DFT results

formula  space group  case  method  remark  result  observed
monoclinic WCrB8  C2/m, monoclinic  C-on-B substitution (site 2 of 4), C doping level: 12.5%  DFT-r2SCAN  -  N(E) within ~0.4 eV of EF 0.185 states/eV per atom  -
trigonal InAl2Sb2As  P3m1, trigonal  S-on-Sb substitution (next to 4 Al), sublattice concentration 1/8  DFT-HSE06  doubtful  net spin magnetisation per cell 0.000 Bohr magnetons; maximum spin magnetic moment on a single atom 0.000 Bohr magnetons  -
orthorhombic WMoSe4  Pmmn, orthorhombic  2D sheet, 2L  HSE06+D3(BJ)-ATM  -  electron affinity 3.7 eV  -
tetragonal CsCd4As3  P4/mmm, tetragonal  Ba-on-Cs substitution, sublattice concentration 1/4  TPSS  doubtful: it includes the strain energy of another functional's geometry  substitutional energy -0.6 eV  -
orthorhombic K2AgBi  Cmcm, orthorhombic  -  DFT-PBEsol  -  mh* (harmonic average over directions) 1.433 m_e  -
trigonal SnTiS4  P-3m1, trigonal  In-on-Ti substitution, sublattice concentration 1/4  r2SCAN+D3(BJ)  -  unit-cell edge length a 3.603 Å; lattice parameter c 11.36 Å; average distance from the dopant site to its 6 nearest neighbors 2.592 Å; ΔV_atom/V_atom 0.786 %  -
Re2N  P63/mmc  -  DFT-PBEsol  -  N(E) within ~0.2 eV of EF 0.372 states/eV per atom  -
CsY2CAs  P4mm  N substituting for C, 1 in 6  HSEsol  -  calculated largest eigenvalue gap in the neighborhood of the Fermi level 0.741 eV; calculated highest occupied to lowest unoccupied eigenvalue gap 0.157 eV; maximum spin magnetic moment on a single atom 0.073 Bohr magnetons  -
hexagonal In2SeS  P6_3mc, hexagonal  2D sheet, 2L  DFT (LDA)  doubtful  electron affinity 5.2 eV  -
rhombohedral GaAlN2  R3m, rhombohedral  (11-20) slab, t_film = 9.4 Å  DFT-PBEsol  -  calculated bandgap energy 2.0 eV  -
CaCo2P2  I4/mmm  neutral P-on-Co antisite, 25-atom cell  DFT-r2SCAN  doubtful  net spin magnetisation per cell 5.891 Bohr magnetons  -
SnSi2Ge3  P3m1  (11-20) surface, 4.1 Å film, hydrogen-capped  DFT (LDA)  -  ionization potential (IP) 5.1 eV  -
monoclinic NaLi3C2O6  C2/m, monoclinic  -  DFT-r2SCAN  doubtful: it includes the strain energy of another functional's geometry  formation energy per atom -1.9 eV per atom  -
rhombohedral Li2NbOsO6  R-3, rhombohedral  -  SevenNet-0 (machine-learned potential)  doubtful: the cell and its end members may not have kept one structure  alloy formation enthalpy from the R-3c parent compounds LiOsO3 and LiNbO3 -8.928 meV atom⁻¹  -
monoclinic InAlO3  Cm, monoclinic  neutral In vacancy defect (4-fold site), pure-element reservoirs, 30-atom supercell  DFT-PBEsol  -  formation energy E_f 7.3 eV  -
cubic Ca3CO  Pm-3m, cubic  -  DFT-PBE  -  volume 19 Å3/atom  -
MgFeClI3  -  2D sheet  DFT-PBEsol  -  maximum spin magnetic moment on a single atom 3.375 Bohr magnetons  -
rhombohedral In2PAs  R3m, rhombohedral  (11-20) slab, t_film = 10.7 Å  DFT-r2SCAN  -  electron affinity 4.1 eV  -
HfZrTi2O8  C222  -  DFT-PBEsol  -  calculated largest eigenvalue gap in the neighborhood of the Fermi level 2.256 eV; calculated highest occupied to lowest unoccupied eigenvalue gap 2.256 eV  -
monoclinic Ge4S3Se5  C2, monoclinic  (100) slab, t_film = 5.1 Å  HSE06@PBE  -  calculated minimum direct energy gap 1.524 eV  -
SnPbZrTiO6  Pmm2  -  SevenNet-0 (machine-learned potential)  -  formation energy per atom -2.4 eV per atom  -
3R-WS2  R3m  sheet, 3 layers  PBE+D3(BJ)  doubtful  ionization potential (IP) 5.0 eV  WS2 (R3m): ionisation energy = 5.74 eV (film, 1 layer)
hexagonal Ga3PAs2  P6_3mc, hexagonal  (10-10) slab, t_film = 6.8 Å  r2SCAN+D3(BJ)  -  electron affinity 3.8 eV  -
H2CdO2  -  neutral O vacancy in a sheet, 35-atom cell  DFT (LDA)  doubtful  ionization potential (IP) 4.4 eV  -